First-principles data

thortveitite-type In2Si2O7, In-site vanadium, substitution level 1/6; DD-r2SCANH; calculated widest gap near the Fermi level 5.610 eV; calculated gap between filled and empty levels 5.610 eV; net spin moment of the cell 2 μB; largest spin moment on one atom 1.710 μB
La3ScO6 (space group Amm2); DFT-r2SCAN; calculated widest gap near the Fermi level 4.096 eV; calculated gap between filled and empty levels 4.096 eV
ZrSnS3Se (space group Cm); PBE0; calculated widest gap near the Fermi level 1.536 eV; calculated gap between filled and empty levels 1.536 eV
Al5P4Sb (space group Cm); TASK; calculated widest gap near the Fermi level 0.663 eV; calculated gap between filled and empty levels 0.663 eV
HgGaAlS3Se (space group P1), neutral missing Ga atom (V_Ga), 35-atom supercell; DD-RSH-CAM; calculated widest gap near the Fermi level 1.291 eV; calculated gap between filled and empty levels 1.220 eV; net spin moment of the cell 1 μB; largest spin moment on one atom 0.471 μB
Ta2O5 (space group Cmmm), Ta-site Rh (Rh_Ta), substitution level 1/12; DD-r2SCANH; calculated widest gap near the Fermi level 2.565 eV; calculated gap between filled and empty levels 2.565 eV; net spin moment of the cell 2 μB; largest spin moment on one atom 0.855 μB; vs experimental value: undoped Ta2O5 (phase not stated): band gap = 3.9 eV
MgCd5S2Te4 (space group Cm), neutral missing S atom (V_S) (next to 2 Cd and 2 Mg), 24-atom supercell; r2SCAN0; calculated widest gap near the Fermi level 2.422 eV; calculated gap between filled and empty levels 2.422 eV
wurtzite GaP (space group P63mc), Pd substituting for Ga, 1 in 18; DFT-HSE06; calculated widest gap near the Fermi level 1.403 eV; calculated gap between filled and empty levels 0.000 eV; vs experimental value: GaP (P63mc): band gap = 2.19 eV (nanostructure, film, 10 K, photoluminescence excitation)
scheelite-type CaMoO4 (space group I41/a), Se substituting for O, 1 in 16; GW (G₀W₀@r2SCAN); calculated widest gap near the Fermi level 4.193 eV; calculated gap between filled and empty levels 4.193 eV; vs experimental value: undoped CaMoO4 (I41/a): band gap = 4.76 eV (single crystal, optical absorption edge)
InGa5Al2N8 (space group C222), N-site P (P_N) (next to 1 Al, 2 Ga and 1 In), substitution level 1/16; DD-RSH-CAM; calculated widest gap near the Fermi level 2.672 eV; calculated gap between filled and empty levels 2.672 eV
K2PtAs2 (space group C2/c); DFT-HSE06; calculated widest gap near the Fermi level 1.051 eV; calculated gap between filled and empty levels 1.051 eV
Sr2SnO4 (space group Cmce), Sn-site Cu (Cu_Sn), substitution level 1/4; PBE0; calculated widest gap near the Fermi level 2.589 eV; calculated gap between filled and empty levels 1.828 eV; net spin moment of the cell 1 μB; largest spin moment on one atom 0.598 μB; vs experimental value: undoped Sr2SnO4 (Cmce): optical gap = 4.6 eV (roughly, at an unstated temperature, by optical absorption)
Ge2SSe3 (space group Cm), Se-site Te (Te_Se) (site 1 of 3), substitution level 1/18; HSE06+D3(BJ); calculated widest gap near the Fermi level 1.936 eV; calculated gap between filled and empty levels 1.936 eV
Cu2HgGeS2Se2 (space group Fmm2), Hg-site Zn (Zn_Hg), substitution level 1/4; B1WC; calculated widest gap near the Fermi level 0.875 eV; calculated gap between filled and empty levels 0.875 eV
Mg6CdZnO8 (space group Cmmm), Mg-site Sb (Sb_Mg) (site 2 of 2), substitution level 1/12; DFT-r2SCAN; calculated widest gap near the Fermi level 1.384 eV; calculated gap between filled and empty levels 0.000 eV
ilmenite-type ZnSnO3 (space group R-3); DD-r2SCANH; calculated widest gap near the Fermi level 4.369 eV; calculated gap between filled and empty levels 4.369 eV; vs experimental value: band gap = 3.7 eV (powder, optical absorption)
RbSr2BiO5 (space group Immm), S substituting for O (6-fold site), 1 in 20; HISS; calculated widest gap near the Fermi level 3.148 eV; calculated gap between filled and empty levels 3.148 eV
MgCdZnSe3 (space group Imm2), neutral H interstitial (H_i), 30-atom supercell; DFT-HSE06 (remark: doubtful); calculated widest gap near the Fermi level 1.321 eV
MgCdZn2O4 (space group I-4), neutral missing Zn atom (V_Zn) (site 1 of 2), 32-atom supercell; PBE0; calculated widest gap near the Fermi level 2.430 eV; calculated gap between filled and empty levels 2.430 eV; net spin moment of the cell 2 μB; largest spin moment on one atom 0.433 μB
Cd4Se3Te (space group Pm), Se-site P (P_Se) (site 3 of 3), substitution level 1/12; DFT-HSE06; calculated widest gap near the Fermi level 1.164 eV; calculated gap between filled and empty levels 0.000 eV
In6AlP6As (space group R3m), Ga substituting for In (site 1 of 6), 1 in 18; r2SCAN+D3(BJ); calculated widest gap near the Fermi level 0.966 eV; calculated gap between filled and empty levels 0.966 eV
rhombohedral GeTe, Ge-site Co (Co_Ge), substitution level 1/16; DSH (remark: doubtful); calculated widest gap near the Fermi level 0.789 eV; calculated gap between filled and empty levels 0.789 eV; vs experimental value: undoped GeTe (distorted rock salt, R3m): band gap = 0.6 eV
PbTiO3 (space group C2/c), Pb-site Sb (Sb_Pb) (site 2 of 2), substitution level 1/8; DFT-r2SCAN; calculated widest gap near the Fermi level 3.074 eV; calculated gap between filled and empty levels 0.000 eV
cubic BaSnO3; DFT-HSE06; calculated widest gap near the Fermi level 2.607 eV; calculated gap between filled and empty levels 2.607 eV; vs experimental value: band gap = 3.1 eV (perovskite)